Simulation summary

DFT-r2SCAN gives a Mn₃N₈Sr₈(111̄) slab (C2/m) a work function Φ of 2.1 eV.

DFT-HSE06 predicts that scheelite-type europium(II) molybdate (remark: the magnetic order is undecided) has a largest atom-resolved magnetic moment of 6.80 Bohr magnetons, a volume magnetization μ0M of 0.93 T and a min(E_non-FM) − EFM of 0.0 meV per magnetic atom.

r2SCAN+U predicts that Li₂Mn₂O₁₁Si₄ (P1̄) (remark: the magnetic order is undecided) has a largest atom-resolved magnetic moment of 4.22 Bohr magnetons, a volume magnetization μ0M of 0.00 T and a min(E_non-FM) − EFM of -1 meV per magnetic atom.

DFT-r2SCAN gives Sc₃Si (Pm3̄m) a density of 3.32 g cm⁻³, a formation energy with respect to competing phases of 152 meV per atom, an E_coh of 4.58 eV per atom and a Fermi-level density of states of 0.60 per eV per atom.

r2SCAN, from the elastic constants predicts that La₂O (P4/mmm) has a polycrystalline longitudinal sound velocity of 4.00 km s⁻¹, a transverse elastic wave velocity vt of the polycrystalline material of 2.03 km s⁻¹ and a Debye temperature (TD) derived from the elastic tensor of 237 K.

r2SCANh gives ordered Ba₀.₈₇₅Ca₀.₁₂₅PtTeO₆ (P312) a formation energy of -1.5 eV per atom.

DFT-r2SCAN gives a Ga₅Rh₂(110) slab (C2/c) a work function Φ of 4.4 eV.

DFT-r2SCAN gives the (001) surface of V2Cr2C3 (C2/m) a surface formation energy of 2.1 J m⁻².

DFT-HSE06 predicts that Ga₂MgN₄Sn (Pc) has a calculated direct gap Eg^dir of 2.55 eV and a calculated E_gap with SO coupling of 2.54 eV.

DFT-r2SCAN gives the (110) surface of β-Zr (Im-3m) a work function Φ of 4.2 eV. Experimentally, Zr (β (bcc), Im-3m) has a work function of 4 eV (polycrystal).

DFT-r2SCAN gives a BaCs₄I₆(112̄0) slab (R3̄c) an ionization energy of 5.7 eV.

DFT-r2SCAN predicts that chalcopyrite silver indium telluride has an energy cost of the most favourable interchange of two atoms of different species of 0.83 eV.

DFT-HSE06 gives wolframite-type magnesium molybdate a calculated electronic band gap of 4.0 eV. In the lab, MgMoO4 (C2/m) shows an optical gap of 4.97 eV (the energy at which the edge's Urbach tails converge, from 100 to 500 K, by optical absorption, on a single crystal).

HSEsol gives CeSiO4 (I41/amd) a mean atomic volume of 12 Å³ per atom. In experiments on it, the volume is 12.49 Å³/atom (diffraction).

DFT-r2SCAN predicts that MnSc24Se24S23 (P1) (remark: the magnetic order is undecided) has a net spin moment of 0.1 μB per atom.

DFT-r2SCAN predicts that Al₅Ti₃ (P4/mmm) (no spin) has a mean atomic volume of 16 Å³ per atom.